Computed values

Q: What does r2SCAN give for the (11-20) surface of MgZn3S2Se2 [P3m1] (10.0 Å film)?
A: The conduction band minimum below the vacuum level is 3.5 eV.

Task: estimate the revTPSS result for a 2D form of Zr₂Se₃S [Cm, #8] (2-layer) (remark: doubtful).
Answer: conduction band minimum below the vacuum level 5.4 eV

Q: What does LDA give for the (110) ThSiO₄ surface [I4₁/amd, #141] (12.6 Å thick film)?
A: The conduction band minimum below the vacuum level is 3.1 eV.

Task: estimate the PBE result for the (010) K₂AgTaS₄ surface [Fddd, #70] (16.9 Å thick film).
Answer: conduction band minimum below the vacuum level 3.2 eV

Task: estimate the r2SCAN result for the (010) surface of In3Ga2P4As [Imm2] (8.1 Å film).
Answer: conduction band minimum below the vacuum level 4.0 eV

Task: estimate the r2SCAN result for the (100) Al₅P₂As₃ surface [I4̄m2, #119] (4.0 Å thick film).
Answer: conduction band minimum below the vacuum level 3.6 eV

Q: What does PBEsol0 give for the (110) thortveitite-type Sc₂Si₂O₇ surface (15.2 Å thick film)?
A: The conduction band minimum below the vacuum level is 1.9 eV.

Task: estimate the revPBE+D3(BJ) result for the (101̄0) MgZnSe₂ surface [R3̄m, #166] (6.6 Å thick film).
Answer: conduction band minimum below the vacuum level 4.4 eV

Task: estimate the r2SCAN+D3(BJ) result for the (001) CdO surface [Fm3̄m, #225] (9.4 Å thick film).
Answer: conduction band minimum below the vacuum level 4.7 eV

Task: estimate the PBEsol result for the (100) Cd₃SSe₂ surface [I4̄m2, #119] (8.6 Å thick film).
Answer: conduction band minimum below the vacuum level 4.4 eV

Q: What does PW91 give for the (110) Pb₂SSe surface [P4/mmm, #123] (12.0 Å thick film)?
A: The conduction band minimum below the vacuum level is 3.5 eV.

Task: estimate the PBEsol result for the (110) surface of 3C-SiC [F-43m] (4.6 Å film, hydrogen-capped).
Answer: conduction band minimum below the vacuum level 2.7 eV

Task: estimate the PBEsol result for a thin film exposing the (101̄0) face of ZnO (slab thickness of about 11 Å).
Answer: conduction band minimum below the vacuum level 5.0 eV

Q: What does PBE0@PBE give for the (100) surface plane of stishovite (SiO₂) [P4₂/mnm, #136] (4.2 Å thick film)?
A: The conduction band minimum below the vacuum level is 3.4 eV.
In experiments on SiO2 (phase not stated), the electron affinity is 0.9 eV.

Q: What does PBE give for the (010) TaNbO₅ surface [P2₁/m, #11] (7.7 Å thick film)?
A: The conduction band minimum below the vacuum level is 4.1 eV.

Task: estimate the PBEsol+D3(BJ) result for the (11-20) surface of wurtzite ZnSe [P63mc] (6.1 Å film).
Answer: conduction band minimum below the vacuum level 3.7 eV
In experiments on ZnSe (cubic, F-43m), the electron affinity is 4.09 eV.

Task: estimate the PBEsol+D3(BJ) result for a 2D form of BiSbSe₃ [R3m, #160] (2-layer) (remark: doubtful).
Answer: conduction band minimum below the vacuum level 5.0 eV

Q: What does PBEsol+D3(BJ) give for the (110) MgTe surface [Fm3̄m, #225] (4.2 Å thick film)?
A: The conduction band minimum below the vacuum level is 3.4 eV.

Q: What does PBEsol give for a sheet of Mn2NiPtCl8 (remark: not the ground state)?
A: The conduction band minimum below the vacuum level is 5.8 eV.

Q: What does PBE give for the (11-20) surface of Cd4HgS5 [R3m] (8.4 Å film)?
A: The conduction band minimum below the vacuum level is 4.5 eV.

Task: estimate the PBEsol result for the (110) surface of HfTiSe4 [I41/amd] (12.5 Å film).
Answer: conduction band minimum below the vacuum level 5.2 eV

Task: estimate the HSE06@PBE result for the (110) surface of zinc-blende AlAs [F-43m] (4.1 Å film).
Answer: conduction band minimum below the vacuum level 3.4 eV
In experiments on AlAs (F-43m), the electron affinity is 3.5 eV (300 K).

Task: estimate the LDA result for the (001) surface of rock-salt RbCl [Fm-3m] (13.4 Å film).
Answer: conduction band minimum below the vacuum level 1.7 eV
In experiments on RbCl (Fm-3m), the electron affinity is 0.5 eV (film, photoelectric yield with synchrotron radiation).

Q: What does PBEsol give for a neutral Br vacancy in a sheet of BaBrI (periodic cell with 36 atoms) (remark: doubtful)?
A: The conduction band minimum below the vacuum level is 2.9 eV.